TiNiCuAl (space group F-43m, No. 216), (001)-plane biaxial strain: +1%
functional: HSE12s
remark: without LO-TO splitting
highest zone-center phonon: 318 cm-1

CaFe2Si2 (space group I4/mmm, No. 139), -2% axial strain in the [100] direction
functional: r2SCAN
remark: without LO-TO splitting
highest zone-center phonon: 371 cm-1

OsGe (space group P213, No. 198)
functional: r2SCAN
remark: without LO-TO splitting
highest zone-center phonon: 311 cm-1

SiBr2Cl (space group C2/m), at 1.5 GPa
functional: HSE06+D3
remark: without LO-TO splitting
highest zone-center phonon: 605 cm-1

Ba2PbF6 (space group Immm, No. 71), (010)-plane biaxial strain: +0.8%
functional: optB88-vdW
remark: without LO-TO splitting
highest zone-center phonon: 314 cm-1

CdY2PbO6 (space group R3), on the lattice of CdBi2PbO6
functional: r2SCAN
remark: without LO-TO splitting
highest zone-center phonon: 520 cm-1

bromellite (beryllia), (10-10)-plane biaxial strain: +2%
functional: r2SCAN
remark: without LO-TO splitting
highest zone-center phonon: 877 cm-1
expt.: unstrained BeO (bromellite, P63mc): highest zone-centre phonon 1097 cm⁻¹ (Raman)

BaRu2S4O2 (space group C2)
functional: PBEsol
remark: without LO-TO splitting
highest zone-center phonon: 595 cm-1

Cu4SnSiS6 (space group Cm, No. 8), ε_biax = -3.6% in the (001) plane, all other strains zero
functional: PBEsol
remark: without LO-TO splitting
highest zone-center phonon: 559 cm-1

Ba2Sr2InGa3Al4 (space group I4mm, No. 107), [110]–[001] shear strain: +1.5%
functional: MACE-MPA-0 (machine-learned potential)
remark: without LO-TO splitting
highest zone-center phonon: 225 cm-1

tetracobalt nitride (Co4N) (space group Pm-3m, No. 221), (001)-plane biaxial strain: +1.6%
functional: r2SCAN
remark: without LO-TO splitting
highest zone-center phonon: 717 cm-1

Ti5In3 (space group Cmmm, No. 65)
functional: r2SCAN
remark: without LO-TO splitting
highest zone-center phonon: 265 cm-1

Ag2HgGeS2TeSe (space group P1, No. 1), constrained to the Ag2HgSnS2TeSe lattice
functional: MACE-MPA-0 (machine-learned potential)
remark: without LO-TO splitting
highest zone-center phonon: 287 cm-1

ordered Ga0.5Al0.5N (space group R3m, No. 160), (10-10)-plane biaxial strain: +2%
functional: r2SCAN
remark: without LO-TO splitting
highest zone-center phonon: 769 cm-1

LaAuZnGa2 (space group I-4m2, No. 119)
functional: HSE06
remark: without LO-TO splitting
highest zone-center phonon: 228 cm-1

ZrAl3-type Pd3In (space group I4/mmm, No. 139), (100)-plane biaxial strain: -1%
functional: PET-MAD-S 1.6 (machine-learned potential)
remark: without LO-TO splitting
highest zone-center phonon: 202 cm-1

A15 iron, (001)-plane biaxial strain: +1.2%
functional: MEAM (force field)
remark: without LO-TO splitting
highest zone-center phonon: 387 cm-1

magnesium orthosilicate (Mg2SiO4) (space group Cmc21, No. 36), pressure: 20 GPa
functional: PBEsol
remark: without LO-TO splitting
highest zone-center phonon: 956 cm-1
expt.: Mg2SiO4 (spinel, Fd-3m) at ambient pressure: highest zone-centre phonon 837 cm⁻¹ (powder, micro-Raman)

MgCd2BeS4 (space group Pm, No. 6)
functional: r2SCAN
remark: without LO-TO splitting
highest zone-center phonon: 523 cm-1

Ga2B2NAs3 (space group Cm, No. 8)
functional: HSE06
remark: without LO-TO splitting
highest zone-center phonon: 734 cm-1

Tl2SbBi (space group I-42d, No. 122)
functional: PBEsol
remark: without LO-TO splitting
highest zone-center phonon: 141 cm-1

SrCa2SSe2 (space group Immm, No. 71), (001)-plane biaxial strain: -3.6%
functional: r2SCAN
remark: without LO-TO splitting
highest zone-center phonon: 274 cm-1

Ge2Si2C (space group R3m, No. 160)
functional: PBEsol
remark: without LO-TO splitting
highest zone-center phonon: 755 cm-1

FeSi-type ruthenium monosilicide
functional: PBEsol
remark: without LO-TO splitting
highest zone-center phonon: 445 cm-1